Computed values

According to r2SCAN meta-GGA, Cs2KAu3Br6 [#12] has an electron effective mass of 0.61 m0.

According to DFT (PBEsol), Ca2BaTe3 [#164] (remark: without LO-TO splitting) has a highest optical phonon frequency at Γ of 209 cm-1.

According to WC, Rb2PbCd2Se4 [#12] (uniaxial strain ∥ [010]: +3%) has a total energy per atom referenced to zero strain of 3.588 meV/atom and an axial stress under uniaxial loading (tensile positive) of 1.290 GPa.

According to r²SCAN+SOC, Hf2VPt [#123] has a volume per atom of 17.6 Å3/atom.

According to HISS, Zr2AgAuZn2 [#187] (at 5 GPa) has a theoretical bandgap energy of 0.00 eV.

According to vdW-DF-cx, BaCa2Al [#123] has a theoretical bandgap energy of 0.00 eV.

At the DFT (PBEsol) level, Y3LuZn2In2 [#115] shows a density of electronic states g(E) within roughly 0.4 eV on either side of the Fermi level of 0.674 states/eV per atom, a G_Hill of 35.33 GPa, a VRH Young's modulus of 90.42 GPa, an ω_max(Γ) of the simulation cell of 191.1 cm-1, an enthalpy of mixing ΔH_mix from the Fm-3m end members Y2ZnIn and Lu2ZnIn of 1.454 meV/atom and a VRH Poisson's ratio of 0.280.

At the HSE06 hybrid DFT level, Ta2GaB [#194] shows an E_form of -0.61 eV atom⁻¹.

At the HSE03 level, Rb2MnI5Br [#107] shows a theoretical bandgap energy of 0.00 eV.

At the MACE-MPA-0 (machine-learned potential) level, Sc5Nb2O12 [#12] shows a G_Hill of 55.58 GPa, a VRH Young's modulus of 147.6 GPa, a VRH Poisson's ratio of 0.328, a polycrystalline longitudinal sound velocity of 7.025 km s⁻¹, a v_t (polycrystal) of 3.556 km s⁻¹ and a Θ_D (elastic) of 518.6 K.

At the r2SCAN meta-GGA level, Zn3SeTe2 [#44] shows a theoretical density of 5.533 g cm⁻³, a mean distance to the closest neighbouring atom of 2.524 Å, an a-axis lattice constant of 4.226 Å, a lattice parameter b of 12.66 Å, a c-axis lattice parameter of 5.950 Å and an average distance from the Zn site to its 4 nearest neighbors of 2.585 Å.

According to r²SCAN+D4, CsHS [#11] (remark: without LO-TO splitting) has a highest optical phonon frequency at Γ of 2661 cm-1.

At the PET-OMAD-S (machine-learned potential) level, MgCd3S2Se2 [#160] shows a G_Hill of 15.38 GPa, a VRH Young's modulus of 42.14 GPa, a C11 of 79.93 GPa, a C12 of 44.29 GPa, a C13 of 38.34 GPa and a C33 of 83.72 GPa.

At the DFT-LDA level, Mg2Pb2SnS5 [R3m] (at 1 GPa) shows a volume per atom of 21.5 Å3/atom.

At the DFT (PBEsol) level, ZrRhP [#216] shows a bulk modulus of 175 GPa.

At the WC level, MoIr [#38] shows a density of electronic states g(E) within roughly 0.2 eV on either side of the Fermi level of 0.756 states/eV per atom.

According to HSE06 hybrid DFT, baddeleyite-type TiO2 (+3% biaxial strain parallel to (001)) (remark: doubtful: it relaxed to a cell whose proportions differ from the given one's by over 8%) has a volume per atom of 10.6 Å3/atom. In the lab, unstrained TiO2 (P21/c) shows a volume of 8.68 Å³/atom (diffraction).

According to r2SCAN meta-GGA, SnF3 [Fm-3m] has a static ε_r of 8.9.

According to HSE06 hybrid DFT, MoTe2 [#187] (+3% (0001) biaxial strain, out-of-plane dimension fixed) has a theoretical E_g^dir of 1.295 eV. In the lab, unstrained MoTe2 (P63/mmc) shows a smallest direct gap of 1.03 eV (room-temperature photoluminescence).

According to r2SCAN meta-GGA, B2 PdCu [Pm-3m] (-1.5% biaxial strain in the (111) plane, other dimensions held) has a lowest zone-center optical phonon frequency (negative if imaginary) of 218.6 cm-1.

At the HISS+SOC level, CsKLi2Cl4 [Cmmm] (remark: doubtful) shows a harmonic mean of the directional hole effective masses of 1.433 m0.

According to HSE06 hybrid DFT, Lu2B [#225] has a density of electronic states g(E) within roughly 0.2 eV on either side of the Fermi level of 0.265 states/eV per atom and a ⟨v_F⟩ of 6.752 10⁵ m/s.

At the DFT (PBEsol) level, Mg5CdPt4Au2 [I4/mmm] shows a bulk modulus of 124 GPa.

According to r2SCAN meta-GGA, AuF [#141] has a volume per atom of 19.2 Å3/atom.